| formula | space group | case | method | remark | result | measured |
|---|---|---|---|---|---|---|
| Nb | Im-3m, no. 229 | -3% uniaxial deformation along [001] | BEEF-vdW | - | density of states within about 0.2 eV of the Fermi energy 1.596 states/eV per atom; mean Fermi velocity ⟨v_F⟩ 5.249 10⁵ m/s; E(ε) − E(0) 7.700 meV/atom; uniaxial stress (+ tensile, − compressive) -4.057 GPa | - |
| Pd2Co3Pt2Ni | I-4m2 | -1.5% biaxial strain in the (100) plane | hybrid DFT (HSE06) | doubtful: the cells may differ in a second way, such as a distortion that only some of them made, so their differences needn't come from the stated change | density of states within about 0.2 eV of the Fermi energy 0.305 states/eV per atom | - |
| Mo4NbTi3 | P4/mmm, no. 123 | - | rSCAN | - | density of states within about 0.2 eV of the Fermi energy 1.367 states/eV per atom | - |
| CaPt2Au4 | I4/mmm | -1.2% uniaxial strain along [110] | r2SCAN+SOC | - | density of states within about 0.2 eV of the Fermi energy 0.401 states/eV per atom | - |
| Al4AsN2P | Cm, no. 8 | at the lattice parameters of Ga4N2PAs | MS-B86bl | - | density of states within about 0.2 eV of the Fermi energy 0.068 states/eV per atom | - |
| Mn3Sn | Pm-3m, no. 221 | - | DFT (PBEsol) | not the ground state | density of states within about 0.2 eV of the Fermi energy 1.401 states/eV per atom; mean Fermi velocity ⟨v_F⟩ 1.720 10⁵ m/s; spin polarization near the Fermi level -2.31 %; Hill shear modulus 40.55 GPa; polycrystalline Young's modulus (Hill) 109.6 GPa; elastic tensor component C11 126.6 GPa | - |
| L12 AlNi3 | - | (001) biaxial strain, ε = -1% | DFT (PBEsol) | - | density of states within about 0.2 eV of the Fermi energy 0.903 states/eV per atom; mean Fermi velocity ⟨v_F⟩ 2.383 10⁵ m/s; spin polarization near the Fermi level -36.23 %; maximum local spin moment 0.248 Bohr magnetons; E(ε) − E(0) 1.687 meV/atom; average in-plane stress (σ_xx + σ_yy)/2 (tensile > 0) -2.468 GPa | unstrained AlNi3 (cubic Cu3Au type (L1_2), Pm-3m): ordered moment = 0.075 μB (for Ni, magnetisation) |
| GaNb2 | I4/mmm, no. 139 | at the lattice parameters of Nb2Sn | TPSS | - | density of states within about 0.2 eV of the Fermi energy 1.090 states/eV per atom; mean Fermi velocity ⟨v_F⟩ 2.454 10⁵ m/s | - |
| Rb2InAuH6 | I4/mmm | - | DFT (r2SCAN) | - | density of states within about 0.2 eV of the Fermi energy 0.090 states/eV per atom | - |
| IrLaO6Sb | P312, no. 149 | - | DFT (LDA) | - | density of states within about 0.2 eV of the Fermi energy 0.694 states/eV per atom; spin polarization near the Fermi level -45.83 %; maximum local spin moment 0.485 Bohr magnetons | - |
| Co3Si | P6_3/mmc, no. 194 | +3% strain along the [0001] axis, no transverse cell relaxation | BEEF-vdW | - | density of states within about 0.2 eV of the Fermi energy 1.213 states/eV per atom; E(ε) − E(0) 12.47 meV/atom; uniaxial stress (+ tensile, − compressive) 12.48 GPa | - |
| Hf6SiW | Pm-3, no. 200 | - | r2SCAN+rVV10 | - | density of states within about 0.2 eV of the Fermi energy 1.443 states/eV per atom | - |
| Al4Co2CuPt | R-3m, no. 166 | - | BLYP | - | density of states within about 0.2 eV of the Fermi energy 0.336 states/eV per atom | - |
| HfNbTa | P3m1, no. 156 | - | sX-LDA | - | density of states within about 0.2 eV of the Fermi energy 1.097 states/eV per atom; mean Fermi velocity ⟨v_F⟩ 3.584 10⁵ m/s | - |
| WMo | Cmm2 | +2% biaxial strain in the (001) plane | DFT (PBEsol) | - | density of states within about 0.2 eV of the Fermi energy 0.571 states/eV per atom; E(ε) − E(0) 17.31 meV/atom; average in-plane stress (σ_xx + σ_yy)/2 (tensile > 0) 8.863 GPa | - |
| Pd3Si | Pm-3m, no. 221 | - | DFT (PBEsol) | - | density of states within about 0.2 eV of the Fermi energy 0.290 states/eV per atom; mean Fermi velocity ⟨v_F⟩ 2.361 10⁵ m/s; Hill shear modulus 74.36 GPa; polycrystalline Young's modulus (Hill) 199.4 GPa; elastic tensor component C11 278.4 GPa; elastic tensor component C12 174.1 GPa | - |
| Ge2LaMnTi | I-4m2, no. 119 | - | DFT (PBEsol) | - | density of states within about 0.2 eV of the Fermi energy 0.621 states/eV per atom; spin polarization near the Fermi level -40.59 %; maximum local spin moment 2.361 Bohr magnetons; MAE (positive for easy axis) 0.037 meV/atom; K_MCA (> 0 for an easy axis) 0.320 MJ/m³; orbital moment of the most magnetic element 0.024 Bohr magnetons | - |
| CGe2Sn3 | Imm2, no. 44 | at a pressure of 6 GPa | DFT (r2SCAN) | - | density of states within about 0.2 eV of the Fermi energy 0.060 states/eV per atom | - |
| Mo5NbW4 | P4/mmm, no. 123 | - | DFT (PBEsol) | doubtful: the k-mesh, or the interpolation on it, may be too coarse | density of states within about 0.2 eV of the Fermi energy 0.603 states/eV per atom | - |
| Nb2As2P | Cm | on the lattice of Mo2As2P | rMS-RPBEl | - | density of states within about 0.2 eV of the Fermi energy 0.589 states/eV per atom | - |
| Hf4Mn | Ibam | - | DFT (r2SCAN) | - | density of states within about 0.2 eV of the Fermi energy 1.026 states/eV per atom; spin polarization near the Fermi level -2.68 %; maximum local spin moment 1.992 Bohr magnetons | - |
| BaGa2Ir | P6_3/mmc, no. 194 | - | hybrid DFT (HSE06) | - | density of states within about 0.2 eV of the Fermi energy 0.533 states/eV per atom | - |
| D022 VAl3 | I4/mmm | +2% biaxial strain in the (110) plane | DFT (LDA) | - | density of states within about 0.2 eV of the Fermi energy 0.261 states/eV per atom; mean Fermi velocity ⟨v_F⟩ 1.999 10⁵ m/s; E(ε) − E(0) 11.39 meV/atom; average in-plane stress (σ_xx + σ_yy)/2 (tensile > 0) 6.283 GPa | - |
| rhombohedral CuLaO3 | - | +1% uniaxial deformation along [11-20] | DFT (PBEsol) | - | density of states within about 0.2 eV of the Fermi energy 0.262 states/eV per atom; E(ε) − E(0) 0.344 meV/atom; uniaxial stress (+ tensile, − compressive) 1.049 GPa | - |
| Al3Ni3Ru2Si2 | Amm2, no. 38 | +3% biaxial strain parallel to (001), zero out-of-plane strain | DFT (PBEsol) | - | density of states within about 0.2 eV of the Fermi energy 0.334 states/eV per atom; E(ε) − E(0) 30.63 meV/atom; average in-plane stress (σ_xx + σ_yy)/2 (tensile > 0) 12.63 GPa | - |
| USb2 | P4/nmm | - | PBEsol+SOC | not the ground state | density of states within about 0.2 eV of the Fermi energy 1.930 states/eV per atom; maximum local spin moment 1.342 Bohr magnetons; maximum absolute local orbital moment 2.423 Bohr magnetons | ordered moment = 1.9 μB (single crystal, for U, elastic neutron scattering) |
| MgRu4Ti3 | R-3m, no. 166 | - | DFT (PBEsol) | - | density of states within about 0.2 eV of the Fermi energy 0.664 states/eV per atom | - |
| AlNi7 | Fm-3m, no. 225 | - | DFT (LDA) | - | density of states within about 0.2 eV of the Fermi energy 1.423 states/eV per atom; spin polarization near the Fermi level -53.92 %; maximum local spin moment 0.391 Bohr magnetons | - |
| ScSi2 | Cmcm, no. 63 | +3% shear deformation between [010] and [100] | vdW-DF2 | - | density of states within about 0.2 eV of the Fermi energy 0.401 states/eV per atom | - |
| As2Te5 | C2/m, no. 12 | (100) biaxial strain, ε = +2% | LAK | - | density of states within about 0.2 eV of the Fermi energy 0.095 states/eV per atom | - |
| N2Zn3 | R-3c, no. 167 | - | DFT (PBEsol) | - | density of states within about 0.2 eV of the Fermi energy 0.047 states/eV per atom | - |
| NbWMoSe6 | P3m1 | - | hybrid DFT (HSE06) | - | density of states within about 0.2 eV of the Fermi energy 0.201 states/eV per atom | - |